Simulation summary

Task: estimate the PBE result for Na2O6IBr (P2_1) (remark: doubtful).
Answer: electron effective mass 2.40 m_e

Q: What does LDA give for ordered ZnSe0.5Te0.5 (P3m1)?
A: The electron effective mass is 0.09 m_e.

Q: What does PBE give for TiSiO4 (titanium orthosilicate) (C2) (remark: doubtful)?
A: The electron effective mass is 6.35 m_e.

Task: estimate the r²SCAN result for a two-dimensional crystal of Sb2AsPO8.
Answer: electron effective mass 1.01 m_e

Task: estimate the PBE result for Mg4SnGeSi2N8 (P1).
Answer: electron effective mass 0.30 m_e

Task: estimate the PBEsol result for NaLiTaNbO6 (R3).
Answer: electron effective mass 1.15 m_e

Q: What does LDA give for monoclinic germanium arsenide (remark: doubtful: the gap is so narrow that the bands may be inverted)?
A: The electron effective mass is 0.08 m_e.
Experimentally, GeAs (C2/m) has an electron mass of 0.18 m_e (single crystal, light holes, 120 K, time-resolved ARPES).

Task: estimate the PBE result for Cd3Zn2S2Se3 (Cm).
Answer: electron effective mass 0.09 m_e

Task: estimate the PBE+D3(BJ) result for a two-dimensional crystal of ordered In0.5Ga0.5Se (P6_3mc) (number of layers: 1).
Answer: electron effective mass 0.16 m_e

Q: What does PBE give for GeZrO4 (P4/nbm)?
A: The electron effective mass is 1.05 m_e.

Task: estimate the r²SCAN result for a two-dimensional crystal of CdI2-type hafnium disulfide (2-layer).
Answer: electron effective mass 0.47 m_e

Q: What does r2SCAN+D3(BJ) give for ThTe3 (thorium tritelluride) (P2_1/m) (remark: doubtful: differences from other cells or methods may come from unequal k-meshes, smearings or other settings)?
A: The electron effective mass is 0.34 m_e.